DFT results

[r2SCAN+D4] copper(II) aluminate spinel: volume = 9 Å³ per atom [measured: volume 9.33 Å³/atom (diffraction)]
[r2SCAN+U] Ca1 Cu1 O7 P2 [P21/c, No. 14]: volume = 12 Å³ per atom [measured: volume 11.77 Å³/atom (diffraction)]
[BLYP] As2 Li1 Sn2 [R-3m, No. 166]: volume = 27 Å³ per atom
[r²SCAN] Ga3 Nb5 [I4/mcm, No. 140]: volume = 17 Å³ per atom [measured: volume 16.78 Å³/atom (diffraction)]
[PBE] wurtzite magnesium telluride: volume = 35 Å³ per atom [measured: volume 32.42 Å³/atom (diffraction)]
[BLYP] Fe2 O4 Yb1 [R-3m, No. 166]: volume = 13 Å³ per atom [measured: volume 12.33 Å³/atom (diffraction)]
[BEEF-vdW] Cs1 Ho1 Te3 Zn1 [Cmcm, No. 63]: volume = 38 Å³ per atom [measured: volume 35.31 Å³/atom (153 K, diffraction)]
[rVV10] Rh3 Th1 [Pm-3m, No. 221]: volume = 18 Å³ per atom [measured: volume 18.17 Å³/atom (diffraction)]
[vdW-DF2] half-Heusler HfNiSn [F-43m]: volume = 20 Å³ per atom [measured: volume 18.76 Å³/atom (diffraction)]
[r2SCAN-L] D022 TaPd3 [I4/mmm]: volume = 15 Å³ per atom [measured: volume 15.01 Å³/atom (diffraction)]
[LDA] Ce1 In3 [Pm-3m, No. 221]: volume = 24 Å³ per atom [measured: volume 25.80 Å³/atom (diffraction)]
[optB86b-vdW] chalcopyrite zinc germanium diphosphide [I-42d, No. 122]: volume = 20 Å³ per atom [measured: volume 20.05 Å³/atom (diffraction)]
[r2SCANh] CsCl-type PdIn: volume = 17 Å³ per atom
[OFR2] Ni3Si [Pm-3m]: volume = 10 Å³ per atom
[LDA] hcp Re [P63/mmc]: volume = 14 Å³ per atom [measured: volume 14.71 Å³/atom (diffraction)]
[r2SCAN+U+rVV10] CdCl2-type nickel diiodide [R-3m, No. 166]: volume = 30 Å³ per atom